Au5In (P2/m) was studied in HSE06, where its calculated band gap equals 0.0 eV.
Within HSE03, a (001)-oriented InRhO3 perovskite surface (5.3 Å thick film) is found to have a calculated band gap of 1.6 eV.
Within HSE06, SrAuP (I-4m2) is found to have a calculated band gap of 0.0 eV.
Within HSE06, the (100) surface of MoPd2 (Cmcm) (16.4 Å film) is found to have a calculated band gap of 0.0 eV.
a (001)-oriented ZnO surface (Pbca) (8.4 Å thick film) was studied in optB88-vdW, where its calculated band gap equals 1.5 eV. When bulk ZnO (P63mc) is measured, the band gap is 3.4 eV.
The (110) surface of MgLa2Y (P4mm) (7.8 Å film) was studied in HISS, where its calculated band gap equals 0.0 eV.
FeCo10Ni (Pmm2) was studied in r2SCAN, where its calculated band gap equals 0.0 eV.
BaZn2Al2Ga3 (Cm) was studied in r2SCAN+SOC, where its calculated band gap equals 0.0 eV.
Within HSE06, the (10-11) surface of ilmenite-type ZnGeO3 (R-3) (4.1 Å film) is found to have a calculated band gap of 3.9 eV.
Fe2Si (P-3m1) was studied in PBEsol+SOC, where its calculated band gap equals 0.0 eV.
The (001) surface of Pd2Al (Pnma) (7.8 Å film) was studied in HSE03, where its calculated band gap equals 0.0 eV.
BeCdSSe (P3m1) was studied in LDA, where its calculated band gap equals 0.9 eV.
WMo2Ge6 (Fmmm) was studied in r2SCAN+rVV10, where its calculated band gap equals 0.0 eV.
Pt5SbSi (P4/mmm) was studied in HSE06, where its calculated band gap equals 0.0 eV.
Within MS2, SrGe2I6 (C2/m) is found to have a calculated band gap of 2.5 eV.
Fe4Pt3Ni (P4/mmm) was studied in SOGGA, where its calculated band gap equals 0.0 eV.
Within HSE06, CaRhSiN (P4/nmm) is found to have a calculated band gap of 0.0 eV.
Within PBEsol+DMFT, Ti2Au (I4/mmm) is found to have a calculated band gap of 0.0 eV.
The (11-20) surface of Ca2Cu2PAs (P-6m2) (4.1 Å film) was studied in HSE06, where its calculated band gap equals 1.6 eV.
a (100)-oriented NiSi2P3 surface (Imm2) (3.5 Å thick film) was studied in r2SCAN+rVV10, where its calculated band gap equals 0.0 eV.
Within HSE06, a (110)-oriented rock salt PbPo surface (9.3 Å thick film) is found to have a calculated band gap of 1.0 eV.
a (101)-oriented Hf4CoBi2 surface (I4/mcm) (11.5 Å thick film) was studied in PBEsol, where its calculated band gap equals 0.0 eV.
Within r2SCAN+D3(BJ)-ATM, a (001)-oriented K2VBr6 surface (C2/m) (11.8 Å thick film) is found to have a calculated band gap of 0.6 eV.
Within r2SCAN, a (110)-oriented TiNbSi4 surface (C2/m) (10.2 Å thick film) is found to have a calculated band gap of 0.0 eV.